Simulation summary

monoclinic AlNbO4 (#12), temperature: 300, mass of: Al, mass: 87.6 by Boltzmann equation in r2SCAN, with Al's mass set to 87.6 → off-diagonal share of the phonon thermal conductivity at room temperature from r2SCAN Boltzmann transport with one atomic species assigned a different mass 2.75 %, four-phonon contribution to the total scattering rate of heat-carrying phonons at room temperature with one element's mass modified (BTE, r2SCAN) 3.4 %, phonon mean free path at 50% cumulative lattice thermal conductivity at room temperature (BTE, r2SCAN, one element's mass changed) 70.6 nm, BTE-calculated LTC along the a axis at room temperature using r2SCAN with one element assigned a different mass 12.55 W/mK, κL along b at room temperature (r2SCAN, phonon BTE, modified mass for one element) 16.57 W/mK, κph ∥ c (300 K, phonon BTE, DFT-r2SCAN, modified mass for one element) 14.15 W/mK
CuIn5S8 thiospinel by HSEsol → calculated Eg 1.2 eV [lab value: CuIn5S8 (alloy, Fd-3m): band gap = 1.5 eV (optical gap)]
Mn3Co3Ga2(01-15) slab (#160) by DFT (r2SCAN) → E_surf 2.3 J m-2
chalcopyrite AgGaTe2(211) slab by DFT (r2SCAN) → E_surf 0.4 J m-2
Mo9NiSi6 (#121) by DFT (r2SCAN) → G 116 GPa, E-modulus 301 GPa
ordered In0.75Al0.25P (#215), temperature: 900, bands: hse06, doping: 19 by Boltzmann transport at a constant relaxation time (r2SCAN's bands fitted to HSE06's, with spin-orbit coupling) → thermoelectric power from the band structure alone for 10¹⁹ holes/cm³ at 900 K 515 μV K⁻¹, hole inertial (conductivity) effective mass at 900 K for p = 10¹⁹ cm⁻³ 0.63 m_e, Fermi surface complexity factor at a hole concentration of 10¹⁹ cm⁻³ and 900 K 4.9, power factor S²σ at optimal hole doping at 900 K for a relaxation time of 10 fs 86.9 μW/(cm K²), best-axis power factor S²σ at optimal hole doping at 900 K for a relaxation time of 10 fs 86.9 μW/(cm K²), p-type PF_best/PF_worst at 900 K and the optimal doping for the best axis 1.0
Cd3Te2Se (Cc) by r2SCAN+rVV10 → theoretical density 5.73 g cm⁻³, energy above the lowest-energy combination of other phases 7 meV per atom, cohesive energy 2.52 eV atom⁻¹
Ca10Bi4O3 (#139) by r2SCAN+rVV10 → magnetization M 0.0 μ_B/atom
Mn5O8 (#12) by Boltzmann equation in the hybrid HSE06 → fraction of the lattice thermal conductivity due to wave-like tunneling at room temperature with the HSE06 hybrid functional 2.53 %, mean relative phonon linewidth at room temperature (HSE06) 1.1 %
Mg2In2Te5 (P-3m1) by r2SCAN+rVV10 → theoretical density 5.24 g cm⁻³, energy above the lowest-energy combination of other phases 20 meV per atom, cohesive energy 3.06 eV atom⁻¹
LiMg2Ag2(001) slab (#63) by DFT (r2SCAN) → work function Φ 3.8 eV
ScTeS (#63) by Boltzmann equation in r2SCAN+rVV10 (remark: without scattering by electrons; metallic, and in good metals electrons carry most of the heat; the lattice part leaves out scattering by electrons, so may be too high) → electronic thermal conductivity at room temperature from the Wiedemann–Franz law (r2SCAN) 20.00 W/mK, r2SCAN+rVV10 anisotropy ratio (max/min) of the lattice thermal conductivity at room temperature 4.19, vdW-corrected r2SCAN phonon thermal conductivity κph in the direction of poorest heat conduction at room temperature 2.60 W/mK, average κL at room temperature (BTE, r2SCAN) 7.17 W/mK
Sc2WC2 (#15) by DFT (r2SCAN) → theoretical density 7.07 g cm⁻³, energy above the lowest-energy combination of other phases -37 meV per atom, cohesive energy 6.82 eV atom⁻¹, DOS at the Fermi level 0.39 per eV per atom
β-GaS by r2SCAN+rVV10 → phononic thermal conductivity κph parallel to the crystallographic a axis at room temperature from the BTE at the r2SCAN level 40.89 W/mK, κph(300 K) parallel to b from the Peierls–Boltzmann equation at the r²SCAN level 40.89 W/mK, c-axis κ_lat at room temperature from first-principles Boltzmann transport (r²SCAN) 3.04 W/mK, cutoff MFP giving half of the total lattice thermal conductivity at room temperature by the BTE with the r2SCAN meta-GGA 143.1 nm, mean κ_lat at room temperature with no phonon–isotope scattering (r2SCAN phonon BTE) 30.32 W/mK, Γ_4ph/Γ_total of heat-carrying phonons at room temperature (r2SCAN, BTE) 10.7 % [lab value: thermal conductivity = 10 W/(m K) (single crystal, in the basal plane, 295 K, steady-state heat flow)]
ZnInAlS4 (#160) by hybrid DFT (HSE06) → calculated min. direct gap 1.72 eV
AlGe (Pnnm) by DFT (r2SCAN) → V/N 21 A^3/atom
Y2Ge2O7 (P43212) by DFT (r2SCAN) → static dielectric constant 11
Co3NiSi8 (Pm-3m) by DFT (r2SCAN) → formation energy per atom -0.4 eV atom⁻¹
Ni15O16 (R-3m) by DFT (r2SCAN) → formation energy per atom -1.1 eV atom⁻¹
GaCr4S8 (F-43m) by DFT (r2SCAN) → inverse absorption coefficient α⁻¹ at 30.4 nm from time-dependent density functional theory 104.2 nm, inverse absorption coefficient α⁻¹ at 58.4 nm from time-dependent density functional theory 11.7 nm, TD-DFT reflectivity R at λ = 30.4 nm 0.17 %, TD-DFT reflectivity R at λ = 58.4 nm 17.1 %
CaCd2 (#74) by DFT (r2SCAN) → theoretical density 5.61 g cm⁻³, energy above the lowest-energy combination of other phases -40 meV per atom, DOS at the Fermi level 0.56 per eV per atom
MgTiV(PO4)3 (#161) by r2SCAN+U → MFP above which phonons contribute half of κL at room temperature from the Boltzmann transport equation with r²SCAN+U 30.5 nm, four-phonon contribution to the total scattering rate of heat-carrying phonons at room temperature (BTE, r2SCAN+U) 13.2 %
BiInSe3 (R3m) by r2SCAN+rVV10 → largest principal value of the r2SCAN BTE lattice thermal conductivity tensor at room temperature 1.22 W/mK
NaAuTe (#194) by r2SCAN+rVV10 → magnetization M 0.0 μ_B/atom